First-principles data

WC predicts that Co2Ni5 (Immm, #71) has a density of states N(E) averaged over approximately E_F ± 0.2 eV of 1.254 states/eV per atom, an electron spin polarization in an energy window around E_F of -74.56 % and a largest atomic spin magnetic moment of 1.630 μB.
GGA-PBEsol gives VTaSi4 (C2/m, #12) a theoretical band gap of 0.0 eV.
GGA-PBEsol gives SnSi6Ge7 (C2, #5) ((100) in-plane biaxial strain of -0.5%) a maximum first-shell Si–neighbour separation r_max of 2.419 Å and an ε_zz (z normal to the (100) plane) of 0.350 %.
GGA-PBE predicts that rock salt cadmium(II) telluride (Fm-3m, #225) has a total DOS at the Fermi energy of 0.517 states/eV per atom, an average electron speed at the Fermi level of 4.887 10⁵ m/s, a modulus of rigidity (Hill average) of 18.81 GPa, a Hill-averaged Young's modulus of 49.77 GPa, a ΔE relative to the WZ phase of 174.8 meV atom⁻¹ and a VRH Poisson's ratio of 0.323. As measured, CdTe (F-43m) has a shear modulus of 13.9 GPa (polycrystal). As measured, CdTe (zincblende, F-43m) has a Young's modulus of 37 GPa and a Poisson's ratio of 0.41.
GGA-PBEsol gives HfZrTi2S8 (Pm, #6) a unit-cell parameter a of 6.396 Å, a length of lattice vector b of 3.650 Å, a unit cell dimension c of 9.846 Å, a density of 4.727 g/cm³, an average nearest-neighbor distance ⟨d_NN⟩ of 2.465 Å and an angle β between the conventional lattice vectors a and c of 108.1 deg.
PET-OMat-S (machine-learned potential) predicts that CoMgCr4O8 (F-43m) (remark: not the ground state) has an incompressibility of 168 GPa.
r²SCAN gives HfZrN2 (P4/mmm) (-1% biaxial strain in the (001) plane) a density of states N(E) averaged over approximately E_F ± 0.2 eV of 0.294 states/eV per atom and an average electron speed at the Fermi level of 10.51 10⁵ m/s.
GGA-PBEsol predicts that CaSrZr2O6 (P4/mmm, #123) has an electron effective mass of 0.49 m_e.
HSE06@PBE predicts that an isolated sheet of MoSeTe has a theoretical band gap of 1.7 eV.
DFT-LDA gives ordered Ge0.75Si0.25 (C2/m, #12) a theoretical band gap of 0.3 eV.
GGA-PBEsol gives TiTa (Cmmm, #65) ((010) in-plane biaxial strain of -0.5%) an average volume per atom of 17 Å3/atom.
GGA-PBEsol predicts that Zr3Ta5C8 (R-3m, #166) (-0.8% strain applied along the [0001] axis) has an average volume per atom of 12 Å3/atom.
r²SCAN gives PbIn (R-3m) (on the lattice of HgIn) a density of states N(E) averaged over approximately E_F ± 0.2 eV of 0.485 states/eV per atom and an average electron speed at the Fermi level of 12.79 10⁵ m/s.
DFT-LDA gives RbI3 (I4/mmm) (remark: doubtful: it relaxed to a cell whose proportions differ from the given one's by over 8%) an average volume per atom of 38 Å3/atom.
r²SCAN gives Sr2PbSnO6 (Fm-3m, #225) an electron effective mass of 0.14 m_e.
GGA-PBEsol predicts that an isolated sheet of germanium(II) selenide (in-plane uniaxial ε = +2%, ⊥ shortest lattice translation, other dimensions kept constant) has a CBM depth below vacuum of 3.5 eV.
GGA-PBEsol gives TiMoN2 (P3m1, #156) a density of states N(E) averaged over approximately E_F ± 0.4 eV of 0.401 states/eV per atom.
DFT-LDA gives titanium orthosilicate (P2, #3) (remark: doubtful) an electron effective mass of 1.69 m_e.
HSE06@PBE predicts that ordered AlSe0.5S0.5 (P-6m2, #187) ((0001) in-plane biaxial strain of +2.25%) has a theoretical lowest direct bandgap of 2.718 eV.
CHGNet 0.3.0 (machine-learned potential) predicts that an isolated sheet of ZnSiCl6 has a frequency of the lowest Γ-point optical mode (negative values denote imaginary frequencies) of 70.00 1/cm.
PBE+U gives cubic perovskite strontium titanium trioxide (-0.8% strain applied along the [111] axis) an average volume per atom of 12 Å3/atom. When unstrained SrTiO3 (Pm-3m) is measured, the volume is 11.91 Å³/atom (diffraction).
vdW-DF-C09 predicts that an isolated sheet of WSSe (uniaxially strained by +1% along a shortest lattice vector) has a hole effective mass m_h* harmonically averaged over directions of 0.465 m_e, an energy relative to the unstrained structure of 1.160 meV atom⁻¹ and a uniaxial stress (tension positive) of 1.213 N/m.
GLLB-SC predicts that Ga3AlPAs3 (Cm, #8) ((010) in-plane biaxial strain of +2.4%) has an electron effective mass of 0.08 m_e.
GGA-PBE gives YGa2BN4 (Pm, #6) a hole effective mass m_h* harmonically averaged over directions of 1.271 m_e.
GW (G₀W₀@PBE) gives ordered AlP0.5As0.5 (P-4m2, #115) a theoretical band gap of 2.1 eV.
MACE-MPA-0 (machine-learned potential) predicts that Ba2ZrHfO6 (P4/mmm, #123) has an average volume per atom of 15 Å3/atom.
GGA-PBEsol predicts that Cs2Se3 (Cmc21) (on the lattice of Cs2Te3) has a hole effective mass m_h* harmonically averaged over directions of 3.380 m_e, a modulus of rigidity (Hill average) of 3.71 GPa, a Hill-averaged Young's modulus of 8.20 GPa, a VRH Poisson's ratio of 0.106 and a speed of sound (longitudinal, polycrystalline) of 1.465 km/s.
DFT-LDA predicts that rhenium ditelluride (Pa-3, #205) (remark: doubtful: it includes the strain energy of another functional's geometry) has a relative energy vs. the 2H polytype of -3.50 meV atom⁻¹.
PET-OMat-S (machine-learned potential) gives barium iron tantalate (P4/mmm, #123) ((001) in-plane biaxial strain of -2%) (remark: not the ground state) an energy relative to the unstrained structure of 11.23 meV atom⁻¹ and a half-trace of the in-plane stress tensor (compression negative) of -6.726 GPa.
r²SCAN gives SiGe (P63/mmc) a speed of sound (longitudinal, polycrystalline) of 5.203 km/s, a v_t (polycrystal) of 2.683 km/s and a θ_D^el of 342.2 K.
CHGNet 0.3.0 (machine-learned potential) predicts that Cr3Si-type Nb3Sb ((001) in-plane biaxial strain of -3.6%) has a frequency of the lowest Γ-point optical mode (negative values denote imaginary frequencies) of 75.44 1/cm.
GGA-PBEsol gives CsCl-type MgPd a density of states N(E) averaged over approximately E_F ± 0.2 eV of 0.411 states/eV per atom.